DFT results

AlNi [P213] by DFT-r2SCAN → shear elastic modulus 91.3 GPa, Young's modulus of elasticity 232 GPa, Poisson ratio 0.27, density 5.93 g/cm3, inverse volume compressibility 170 GPa, universal elastic anisotropy (A_U) 0.08 [experiment: AlNi (Pm-3m): shear modulus = 71.5 GPa (polycrystal, 295 K), Young's modulus = 193 GPa (polycrystal, 295 K); AlNi (Pm-3m): Poisson's ratio = 0.307, density = 5.86 g/cm³, bulk modulus = 166 GPa]